Formula, Space group, Theory, Result, observed
TiSnO3, P21/m, r2SCAN+rVV10, B0 50 GPa, TiSnO3 (R-3): bulk modulus = 23 GPa (synchrotron powder diffraction in a diamond anvil cell to 19 GPa)
Co2VAl, Fm-3m, r2SCAN with spin–orbit coupling, Co orbital moment for magnetization along the a axis 0.022 Bohr magnetons; V orbital moment for magnetization along the a axis 0.010 Bohr magnetons, -
HfPd2Zn, Fm-3m, r²SCAN, "ħω_p (intraband, unscreened) 5.69 eV; lowest plasmon energy 12.89 eV; plasmonic quality factor −ε1/ε2 at 633 nm 0.62; fraction of incident sunlight absorbed by an opaque specimen 37 %; luminous transmittance of a 10 nm thick film 55 %; mean imaginary part of the interband dielectric function from 800 to 2500 nm 35", -
Yb2(C2O4)(HPO3)2·4H2O, P-1, r²SCAN, hole effective mass mh* at 21° to the [1−10] axis 3.4 m_0; hole effective mass mh* at 20° to the [111] axis 7.7 m_0; hole effective mass mh* at 18° to the [01−1] axis 24 m_0, -
ordered Cu2Ga0.5Al0.5, C2/m, r²SCAN, ε1 at 633 nm -12; ε″(633 nm) 15, -
Ti5NbSn2, I4/mmm, r²SCAN, enthalpy of formation -0.27 eV per atom, -
CuFeTeO6, P42nm, r2SCAN+U shifted to the HSE06 gap, refractive index in the long-wavelength limit 2.66; optical dielectric constant 7.09; real refractive index (589 nm) 3.03; optical anisotropy Δn in the long-wavelength limit 0.069; birefringence at 589 nm 0.536; energy at which direct absorption first reaches 1 per micrometre 1.78 eV, -
Ca2B2O5, P21/c, r²SCAN, elastic stiffness constant C46 10.6 GPa, -
Mg5Zn2, C2/c, r²SCAN, Zn 3d electron count per atom (filled states) 10; centre of gravity of the occupied Zn 3d states with respect to the Fermi energy -7.66 eV, -
MgNiRhSb, F-43m, r²SCAN, "ħω_p (intraband, unscreened) 5.71 eV; lowest plasmon energy 18.03 eV; fraction of incident sunlight absorbed by an opaque specimen 46 %; luminous transmittance of a 10 nm thick film 31 %; mean imaginary part of the interband dielectric function from 800 to 2500 nm 7.6", -
KGdSiSe4, P21, r2SCAN+rVV10 shifted to the HSE06 gap, refractive index at 589 nm nearly normal to the ab plane 2.35; refractive index n along [010] at λ = 589 nm 2.44; 589 nm refractive index along an indicatrix axis inclined at 3° to a 2.49, -
Sc4ZrPd5, P4/mmm, r²SCAN, elastic stiffness constant C11 163 GPa; elastic stiffness constant C12 105 GPa; elastic stiffness constant C13 105 GPa; elastic stiffness constant C33 169 GPa; elastic stiffness constant C44 42.1 GPa; elastic stiffness constant C66 43.6 GPa, -